With MS2, we obtain for the (010) surface of Ga2AlAs3 (space group Imm2) (18.1 Å film) a valence band maximum below the vacuum level of 5.32 eV. With DFT-r2SCAN, we obtain for monoclinic HfO2 (space group P21/c) a calculated energy band gap of 4.59 eV. In experiments on HfO2 (P21/c), the band gap is 6.0 eV (monoclinic, approximate). With PBEsol+D3(BJ), we obtain for neutral Ag on the Sb site (Ag_Sb) in pyrargyrite (Ag₃SbS₃) (28 atoms per supercell, pure elements as reference) (remark: doubtful: it includes the strain energy of another functional's geometry) a formation energy E_f of 1.92 eV. Calculations on the (110) surface of GdZn (space group Pm-3m) (7.7 Å film) with DFT-PBE yield a surface energy of 0.95 J/m². With DFT-PBEsol, we obtain for CoCu (space group C2/m) a V/N of 10.9 Å³/atom. With DFT-PBE, we obtain for a 2D slab of BiSbTe₃ a CBM depth below vacuum of 4.44 eV. With HSE06@PBE, we obtain for a 2D slab of AlOCl (space group Pmmn) (3 ML) a calculated energy band gap of 7.46 eV. Calculations on SnSiO₄(100) surface (space group I4̄) (5.3 Å slab) with PBE+D3(BJ) (remark: doubtful: it includes the strain energy of another functional's geometry) yield a surface energy of 0.69 J/m². Calculations on a 2D slab of PbGeCTe (space group P3m1) (layer number N = 1) with DFT (LDA) yield a density of electronic states g(E) within roughly 0.2 eV on either side of the Fermi level of 0.213 states/eV per atom. With DFT (LDA), we obtain for Zr₂Si(100) surface (space group I4/mcm) (9.8 Å slab) a work function Φ of 3.14 eV. Calculations on the (100) surface of AuIn2 (space group P4/nmm) (3.5 Å film) with DFT-PBE yield a work function Φ of 3.94 eV. Calculations on neutral H in an interstitial position (Hᵢ) in cubic BaZrO₃ (35 atoms per supercell, pure elements as reference) with DFT-PBEsol yield a formation energy E_f of 2.02 eV. With DFT-PBEsol, we obtain for Mg₅Au₂Zn₅ (space group Pm) a V/N of 17.8 Å³/atom. With DFT-PBEsol, we obtain for the (10-10) surface of AgZn2 (space group P63/mmc) (4.4 Å film) a calculated energy band gap of 0.00 eV. With DFT-PBEsol, we obtain for the (010) surface of TaWGeSi3 (space group Amm2) (6.9 Å film) a density of electronic states g(E) within roughly 0.2 eV on either side of the Fermi level of 0.683 states/eV per atom. Calculations on W₃Ge₂Si₄(010) surface (space group C2/m) (9.2 Å slab) with DFT-r2SCAN yield a density of electronic states g(E) within roughly 0.2 eV on either side of the Fermi level of 0.464 states/eV per atom. With DFT-PBEsol, we obtain for Cs₂SnBrCl₅(100) surface (space group I4mm) (3.7 Å slab) a mean NN distance of 2.691 Å, a film thickness measured between the outermost atomic centers of 3.450 Å and a separation of the closest pair of atoms of 2.452 Å. Calculations on Nb substituting for Ta in TaWS2Se2 (space group P-6m2) (1 in 4) with DFT-PBE (remark: doubtful) yield a density of electronic states g(E) within roughly 0.4 eV on either side of the Fermi level of 0.375 states/eV per atom. With PET-OMat-S (machine-learned potential), we obtain for Fe₃Co₂ (space group Fmmm) a K0 of 168 GPa. Calculations on a neutral W vacancy defect (v_W) in WN (space group P6₃/mmc) (36-atom simulation cell, N-rich chemical potentials) with DFT-PBE (remark: doubtful: it includes the strain energy of another functional's geometry) yield a formation energy E_f of -2.09 eV. With PBE+D3(BJ), we obtain for Br substituting for S in In4Se3S (space group P3m1) (1 in 4) (remark: doubtful) a substitution energy E_sub of 0.64 eV. Calculations on the (11-20) surface of MoSi3C4 (space group P3m1) (7.7 Å film) with revPBE yield a work function Φ of 4.47 eV. With DFT-r2SCAN, we obtain for a slab model of the (101̄0) surface of BaMg₂ (~11 Å thick, outermost Mg replaced by In) a density of electronic states g(E) within roughly 0.2 eV on either side of the Fermi level of 0.857 states/eV per atom. Calculations on MnP-type PtSi(100) surface (5.6 Å slab) with DFT-PBEsol yield a mean NN distance of 2.376 Å, a film thickness measured between the outermost atomic centers of 4.490 Å and a separation of the closest pair of atoms of 2.358 Å. Calculations on LiSrSbS₃ (space group P2₁/c) with DFT-PBE yield a lattice parameter a of 6.004 Å, a b of 12.37 Å, a c lattice constant of 8.083 Å and an angle β between the conventional lattice vectors a and c of 91.03 °. As measured, it has a = 5.93, b = 12.326, c = 7.941 Å (single crystal, 296 K, single-crystal X-ray diffraction, on the paper's own axes). With DFT-r2SCAN, we obtain for ZnIn2Te3Se (space group Cm) a density of 5.479 g/cm3, a mean NN distance of 2.604 Å, a lattice parameter a of 8.775 Å, a b of 8.610 Å, a c lattice constant of 7.444 Å and an angle β between the conventional lattice vectors a and c of 125.3 °. Calculations on B1 ZnO(110) surface (12.1 Å slab) with DFT-PBEsol yield a surface energy of 1.62 J/m². Calculations on a neutral As vacancy defect (v_As) in CoCdAs (space group P4/nmm) (24 atoms per supercell, pure elements as reference) with DFT-PBEsol yield a formation energy E_f of 1.49 eV. Calculations on neutral interstitial Se (Seᵢ) in Mo₂S₃Se (space group Pmm2) (24 atoms per supercell, pure elements as reference) with PBE+D3(BJ) yield a formation energy E_f of 3.07 eV. With optB88-vdW, we obtain for a neutral Hf-on-Ta antisite (site 3 of 3) in Hf2Ta3NbC6 (space group Pm) (24-atom cell) a density of electronic states g(E) within roughly 0.4 eV on either side of the Fermi level of 0.272 states/eV per atom. With DFT-r2SCAN, we obtain for Zn replacing Al (Zn_Al) in GaAlPAs (space group Pmm2) (12.5% Zn substitution) a lattice parameter a of 3.928 Å, a b of 3.933 Å, a c lattice constant of 5.566 Å, an average of the 4 shortest interatomic distances from the doping site of 2.398 Å and a ΔV_atom/V_atom of -0.238 %. Calculations on In substituting for Zn (site 1 of 2) in Mg2ZnO3 (space group P3m1) (1 in 6) with DFT (LDA) yield a lattice parameter a of 3.259 Å, a c lattice constant of 15.35 Å, an average of the 4 shortest interatomic distances from the doping site of 2.104 Å and a ΔV_atom/V_atom of 2.532 %.